First-principles data

MgHfO3 [R-3] | a hybrid's calculation of manganese's light (HSE06 ΔSCF on r²SCAN+U's structure, scaled to measurement) | E_em(Mn²⁺) 1.95 eV